Calculations on CeRu4P12 [Im-3, No. 204] with r²SCAN+D4 yield a cell length a of 8.040 Å. As measured, it has a = 8.038 Å (X-ray diffraction).
With RPBE, we obtain for cadmoselite (cadmium(II) selenide) (remark: the highest of several in any direction) a Γ-point LO phonon wavenumber of 183 cm-1. When CdSe (P63mc) is measured, the zone-centre LO phonon is 218 cm⁻¹ (hexagonal, infrared lattice spectra).
Calculations on CsBiGeS4 [P21/c, No. 14] with r²SCAN+D3 yield a cell length a of 6.556 Å, a unit cell dimension b of 6.858 Å, a c of 19.046 Å and a lattice parameter β of 111.48 deg.
With OFR2, we obtain for Fe3Al2Si4 [Cmcm, No. 63] a ΔE_f of -0.4 eV atom⁻¹.
Calculations on Ca3Ga3TaSi2O14 [P321] with revTPSS yield a cell length a of 8.118 Å and a c of 5.011 Å. As measured, Ca3Ga3TaSi2O14 (P321) has a = 8.11, c = 4.983 Å (single crystal, single-crystal X-ray diffraction).
With DD-RSH-CAM with spin-orbit coupling, we obtain for cubic caesium lead chloride [Pm-3m, No. 221] (on the r2SCAN+rVV10 structure) a theoretical smallest direct band-gap energy E_g,dir of 2.30 eV.
With revPBE, Reuss's bound, as under hydrostatic pressure, we obtain for CeRhAs [Pnma, No. 62] a bulk modulus K of 87 GPa. When it is measured, the bulk modulus is 70 GPa (250 K, synchrotron powder XRD in a diamond anvil cell to 2.5 GPa).
Calculations on ScRh3 [Pm-3m, No. 221] with r²SCAN+D3 yield a cell length a of 3.876 Å. When it is measured, a = 3.898 Å (diffraction).
Calculations on disodium ditungstate (Na2W2O7) [Cmce, No. 64] with r²SCAN0 yield a clamped-ion dielectric permittivity ε(∞) of 2.89.
With vdW-DF3-opt2, we obtain for magnesium monoxide (MgO) [Fm-3m, No. 225] a longitudinal sound velocity of 9.57 km/s, a speed of sound (shear) of 5.97 km/s and a characteristic Debye temperature Θ of 925 K. In the lab, it shows a longitudinal speed of sound of 9.7 km/s (periclase, 298 K, VRH aggregate from single-crystal moduli), a transverse speed of sound of 6.046 km/s (rock salt, 298 K, Hill average from single-crystal constants, ultrasonic pulse) and a Debye temperature of 940 K.
With HSE06+D3, we obtain for silver tantalate (AgTaO3) [R3c, No. 161] a ΔE_f of -2.1 eV atom⁻¹.
With RPBE, we obtain for Sr2InNbO6 [P21/c] a clamped-ion dielectric permittivity ε(∞) of 4.74.
With DFT-r2SCAN, we obtain for Ca2ZnSi2O7 [P-421m, No. 113] (on the r2SCAN+D4 structure) (remark: of the electrons alone, at long wavelengths) a n of 1.70 and an optical birefringence of 0.00920. Experimentally, it has a refractive index of 1.669 (hardystonite, at 589 nm, in the basal plane).
With DFT-r2SCAN, we obtain for GdC2 [I4/mmm] a binding energy per atom relative to free atoms of 6.73 eV atom⁻¹.
With DFT-PBEsol, we obtain for Cu3Au-type Pd3Sn a ΔE_f of -0.5 eV atom⁻¹.
With r²SCAN0, we obtain for LB4 (Li2B4O7) [I41cd, No. 110] a theoretical smallest direct band-gap energy E_g,dir of 8.99 eV. In experiments on it, the optical gap is 7.3 eV (absorption edge).
With HSE06, corrected for spin-orbit coupling, we obtain for AgI [F-43m] a ΔE_f of -0.4 eV atom⁻¹. In experiments on it, the formation enthalpy is -14.91 kcal/mol (zinc blende (γ)).
Calculations on hematite (diiron trioxide) with rev-vdW-DF2 yield a spin magnetic moment of Fe of 3.24 μB. When it is measured, the ordered moment is 5 μB (α, corundum, for Fe, approximate, neutron diffraction).
Calculations on Zr2Ga [I4/mcm, No. 140] with OFR2 yield a cell length a of 6.676 Å and a c of 5.400 Å. Experimentally, Zr2Ga (I4/mcm) has a = 6.712, c = 5.443 Å (CuAl2 type).
With PBE0, we obtain for pyrite ferrous disulfide a clamped-ion dielectric permittivity ε(∞) of 9.38. Experimentally, it has an electronic permittivity of 19.8 (298 K).
Calculations on h-yttrium manganate [P63cm, No. 185] (on the r2SCAN+U structure) with DFT-HSE06 yield a theoretical E_g of 2.6 eV. When it is measured, the optical gap is 1.35 eV (powder, absorption edge).
Calculations on cubic boron antimonide (on the r2SCAN structure) with G0W0@HSE06 yield a theoretical E_g of 1.4 eV.
With r²SCAN with independent particles and G0W0's gap, where absorption reaches 1 per μm, we obtain for cubic strontium difluoride [Fm-3m, No. 225] (on the r2SCAN structure) (remark: by direct transitions alone, 0.11 eV above the indirect gap) a theoretical opt. band gap of 11.20 eV.
With GLLB-SC, we obtain for orthorhombic SiSe2 [Ibam] (on the r2SCAN+rVV10 structure) a theoretical E_g of 3.2 eV. In the lab, SiSe2 (phase not stated) shows a band gap of 2.4 eV.